Within r2SCAN+rVV10, CoLi₄O₂F₃ (R-3m, no. 166) (no spin) is found to have an atomic volume of 8 Å³/atom.

TiFeSr₂O₆ (R-3m, no. 166) was studied in r2SCAN+U, where its atomic volume equals 12 Å³/atom.

MnCoNiLi₃O₆ (C2, no. 5) was studied in r2SCAN+U, where its atomic volume equals 8 Å³/atom.

AlReMoGe₃ (P4/nmm, no. 129) was studied in PBE, where its atomic volume equals 15 Å³/atom.

Within r2SCAN, SnPtY (F-43m, no. 216) is found to have an atomic volume of 24 Å³/atom.

Ag₂NaSbS₄ (I222, no. 23) was studied in r2SCAN+rVV10, where its atomic volume equals 23 Å³/atom.

CaCu4MgO8 (I-4) was studied in r2SCAN, where its atomic volume equals 10 Å³/atom.

Cu₄S₅ (P6₃/mmc, no. 194) was studied in r2SCAN, where its atomic volume equals 17 Å³/atom.

Al₂CoLi (P4/mmm, no. 123) was studied in PBE, where its atomic volume equals 13 Å³/atom.

Within r2SCAN+rVV10, LuTlSe₂ (P6₃/mmc, no. 194) is found to have an atomic volume of 28 Å³/atom.

Within r2SCAN, Cs2Zn3N2S (P1) is found to have an atomic volume of 26 Å³/atom.

LuNaSe₂ (R-3m, no. 166) was studied in r2SCAN+rVV10, where its atomic volume equals 24 Å³/atom.

Within r2SCAN, CoNa₂N (P4/mmm, no. 123) is found to have an atomic volume of 21 Å³/atom.

CsCu2ICl2 (Cmcm) was studied in r2SCAN+rVV10, where its atomic volume equals 28 Å³/atom.

orthorhombic ZnSiN2 (Pna21) was studied in r2SCAN+rVV10, where its atomic volume equals 10 Å³/atom.

Li2Cr3NbO8 (P63mc) was studied in r2SCAN+U, where its atomic volume equals 10 Å³/atom.

OsMg₃H₆ (P6₃/mmc, no. 194) was studied in r2SCAN, where its atomic volume equals 10 Å³/atom.

Within r2SCAN, Ta4PtP (P4/mcc) is found to have an atomic volume of 16 Å³/atom.

Within r2SCAN+U, Mo₂Zr₂I₅Cl₉ (P1, no. 1) is found to have an atomic volume of 39 Å³/atom.

Within r2SCAN+U+rVV10, Fe₂K₃Cl₉ (R3m, no. 160) is found to have an atomic volume of 25 Å³/atom.

Within r2SCAN+U, Fe₃Na₅O₈ (P2/m, no. 10) is found to have an atomic volume of 11 Å³/atom.

ZnNa₂H₄ (Pmn2₁, no. 31) was studied in PBE, where its atomic volume equals 16 Å³/atom.

Co₄CaCsAs₄ (P4/mmm, no. 123) was studied in r2SCAN, where its atomic volume equals 20 Å³/atom.

Within HSEsol, CsSb (P4₁, no. 76) is found to have an atomic volume of 51 Å³/atom. Measurements on CsSb (P212121) find a volume of 46.16 Å³/atom (diffraction).